First-principles data

Ni3 Pt1 in Pmmm, +0.8% axial strain in the [010] direction
functional: GGA-PBE
total magnetic moment per atom: 0.6 μB per atom
expt.: unstrained Ni0.75Pt0.25 (alloy): saturation moment per atom = 0.44 μB

ordered W0.5Mo0.5O3 in Pmn2_1, (010) plane strained biaxially by +2%, remaining dimensions unchanged
functional: HSE06@PBE
theoretical direct band gap: 4.200 eV

tetragonal zinc phosphide, (100) plane strained biaxially by +2%, remaining dimensions unchanged
functional: PBE0@PBE
theoretical electronic band gap: 1.7 eV
expt.: unstrained Zn3P2 (P42/nmc): band gap = 1.5 eV (300 K, direct)

HfNiGe in F-43m
functional: LAK
formation energy per atom: -0.7 eV atom⁻¹

B1 zinc telluride
functional: SCAN
density of states within about 0.2 eV of the Fermi energy: 0.455 states/eV per atom
⟨v_F⟩: 6.687 10⁵ m/s

rutile-type silica
functional: SCAN
volume per atom: 8 Å3/atom
expt.: volume = 7.77 Å³/atom (diffraction)

Nb1 Se4 Y1 in P-6m2
functional: PBE+D3(BJ)
softest optical mode frequency at q = 0 (negative if unstable): 11.69 cm-1

Pb3ZrTi2O9 in P4mm
functional: MS2
remark: doubtful: it includes the strain energy of another functional's geometry
formation energy per atom: -2.4 eV atom⁻¹

Ag1 F6 Pd1 Rb2 in I4/mmm, -3% axial strain in the [001] direction
functional: GGA-PBEsol
unit cell dimension a: 6.158 Å
lattice parameter c: 8.411 Å
D_calc: 5.198 g/cc
mean nearest-neighbour distance: 2.259 Å
mean transverse strain ε_trans: 0.768 %

Zn2SeTe in P3m1
functional: B3PW91
theoretical direct band gap: 1.681 eV
expt.: ZnSe0.5Te0.5 (alloy, F-43m): band gap = 2.12 eV

Br3 La3 Mn1 in Pm-3m, non-spin-polarized
functional: GGA-PBE
volume per atom: 31 Å3/atom

Cd1 Mg3 O6 Zn2 in Cm, +1.2% isotropic strain within the (001) plane
functional: PBEsol+U
remark: doubtful: it includes the strain energy of another functional's geometry
energy difference ΔE with respect to the unstrained lattice: 3.729 meV atom⁻¹